Computed values

formula & symmetry & case & functional & V/N [Å^3/atom] & experimental value \\
\hline
NiAs-type PV & - & NSP calculation & r²SCAN & 13.3 & PV (P63/mmc): volume = 13.62 Å³/atom (diffraction) \\
ordered Mg0.2Zn0.8Se & I-4, No. 82 & - & r2SCAN+rVV10 & 23.1 & - \\
Ag4Ir3Nb(SO4)8 & C2/m & - & r2SCANh & 12.8 & - \\
ullmannite-type BiIrSe & - & - & r2SCAN+rVV10 & 21.1 & - \\
AuPd2Th2 & P4/mbm, No. 127 & - & r²SCAN & 23.0 & - \\
Pb6SiO8 & P63mc & - & r²SCAN & 20.0 & - \\
Co4Y3 & Immm, No. 71 & - & r²SCAN & 19.3 & - \\
B2MgMnO5 & P-1, No. 2 & - & r2SCAN+U & 9.9 & - \\
AgRh4Sc5 & P4/mmm, No. 123 & - & r²SCAN & 17.2 & - \\
AlLiSeTe & Cc, No. 9 & - & HSE06+D3 & 24.8 & - \\
CFeTh & P4_2/mmc, No. 131 & - & r²SCAN & 17.4 & - \\
Mo16O44Y & R-3, No. 148 & - & r²SCAN & 15.3 & - \\
GeMgRu & P4/nmm, No. 129 & - & r2SCAN+rVV10 & 17.1 & - \\
S4Zr3 & Cmmm, No. 65 & - & r²SCAN & 19.7 & - \\
Bi7In9O24 & P1 & no spin & r2SCANh & 13.7 & - \\
Sc6Ga2O & P-3m1 & - & r2SCAN+rVV10 & 18.4 & - \\
alpha-ThSi2-type Ge2La & - & - & r²SCAN & 24.1 & - \\
As28CIn32P4 & P2, No. 3 & NSP calculation & r2SCAN+rVV10 & 27.6 & - \\
ordered LiI0.2Cl0.8 & R-3m, No. 166 & - & r²SCAN & 18.9 & - \\
AgMg2Rh & P4/mmm, No. 123 & - & r2SCAN+rVV10 & 16.1 & - \\
Ag2CaPt3 & P6/mmm, No. 191 & - & r²SCAN & 19.0 & - \\
CuInSTe & Cc, No. 9 & - & r²SCAN & 25.4 & - \\
CoGa2 & P4/mmm & - & r²SCAN & 14.6 & - \\
Co2In8Mn & Cmmm, No. 65 & - & r²SCAN & 21.9 & - \\